We ran HSE06 on CdBe$_{3}$Te$_{4}$ in Pmm2 and found that its V/N is 25.1 Å3/atom.
We ran PBEsol on La$_{2}$Ag$_{3}$In in Cm and found that its formation enthalpy is -0.36 eV/atom.
We ran r2SCAN on CaAg2S2 in P-3m1 and found that its electron effective mass m* is 0.20 m0.
When CdAl$_{4}$As$_{4}$Te in R3m is calculated with optB86b-vdW (remark: doubtful: it includes the strain energy of another functional's geometry), the formation enthalpy is -0.41 eV/atom.
When YFe2P2 in I4/mmm is calculated with HSE12s, the average DOS within approximately ±0.2 eV of the Fermi level is 0.227 states/eV per atom.
We ran PBEsol on Ca2GeSiN4 in I-4 and found that its V/N is 12.4 Å3/atom.
When K5H4F in Immm is calculated with r2SCAN, the V/N is 21.6 Å3/atom.
We ran r2SCAN on La4Pt2Cu5Ag in Fmm2 (remark: doubtful: the cell and its end members may not have kept one structure) and found that its mixing enthalpy with respect to Pmm2 La$_{2}$PtCu$_{3}$ and Pmm2 La$_{2}$PtAg$_{3}$ is 2.367 meV per atom.
When TiSi$_{2}$C$_{3}$ in P3m1 (under 15 GPa) is calculated with PBEsol, the V/N is 10.5 Å3/atom.
When In$_{2}$GaN$_{3}$ in P3m1 is calculated with PBEsol (remark: without LO-TO splitting), the highest-frequency Γ mode without LO–TO splitting is 654 cm⁻¹.
When Hf₂NPb in P6₃/mmc, #194 is calculated with r2SCAN+SOC, the average DOS within approximately ±0.2 eV of the Fermi level is 0.396 states/eV per atom.
When Ag$_{2}$HgGeTe$_{4}$ in I-4 ((001) biaxial strain, ε$_{∥}$ = +1.5%, ε$_{⊥}$ = 0) is calculated with SG4, the calculated band gap is 0.00 eV.
We ran r2SCAN on Nb$_{3}$Ru$_{4}$Cu in I4/mmm (biaxial ε$_{∥}$ = -2.4%, (001) plane) and found that its softest optical mode frequency at q = 0 (negative if unstable) is 112.1 cm⁻¹.
When Mg$_{5}$S$_{3}$Se$_{2}$ in Cm is calculated with MACE-MPA-0 (machine-learned potential), the bulk elastic modulus is 53 GPa.
When Mo4AlGeC2 in P-6m2 is calculated with PET-MAD-S 1.6 (machine-learned potential), the G$_{Hill}$ is 99.93 GPa, the Young's modulus (Voigt–Reuss–Hill average) is 250.8 GPa, the second-order elastic constant C$_{11}$ is 281.7 GPa, the second-order elastic constant C$_{12}$ is 98.74 GPa, the second-order elastic constant C$_{13}$ is 121.2 GPa and the second-order elastic constant C$_{33}$ is 292.4 GPa.
When magnesium pyrovanadate (Mg$_{2}$V$_{2}$O$_{7}$) in P-1 (-0.8% [100] uniaxial strain) is calculated with PBEsol, the softest optical mode frequency at q = 0 (negative if unstable) is 67.57 cm⁻¹, the ε$_{∞}$ (isotropic average) is 4.043 and the long-wavelength index of refraction (isotropic average) is 2.011.
As measured, ZnTe (F-43m) at ambient pressure has a volume of 28.22 Å³/atom (diffraction). We ran LDA on zinc telluride (ZnTe) in P6$_{3}$mc (under 2 GPa) and found that its V/N is 25.8 Å3/atom.
We ran MACE-MPA-0 (machine-learned potential) on Ta3Ir5 in Amm2 (remark: without LO-TO splitting) and found that its highest-frequency Γ mode without LO–TO splitting is 163 cm⁻¹.
We ran HSE06 on Zr$_{2}$Co$_{2}$FeNi in C2/m (remark: doubtful) and found that its V/N is 14.9 Å3/atom.
When Al₂B₂GaInSb₆ in Cm, #8 is calculated with r2SCAN, the formation enthalpy is 0.14 eV/atom.
We ran PET-OMat-S (machine-learned potential) on VMn3In2C2 in P3m1 and found that its formation enthalpy is -0.12 eV/atom.
When In$_{4}$AlPN$_{4}$ in Imm2 is calculated with PET-MAD-S 1.6 (machine-learned potential), the longitudinal sound speed in the polycrystalline material is 5.779 km/s, the aggregate shear-wave velocity V$_{S}$ is 3.037 km/s and the Debye temperature (elastic) is 399.8 K.
We ran r2SCAN on CsLi$_{2}$BiBr$_{6}$ in R-3 (biaxial ε$_{∥}$ = -0.5%, (10-10) plane) (remark: without LO-TO splitting) and found that its highest-frequency Γ mode without LO–TO splitting is 247 cm⁻¹.
We ran r2SCAN on Rb2NaAgTiSe4 in C222 (at 8 GPa) and found that its longest Se–X distance (X = first-shell neighbor) is 2.608 Å and its (V − V$_{0}$)/V$_{0}$ is -21.38 %.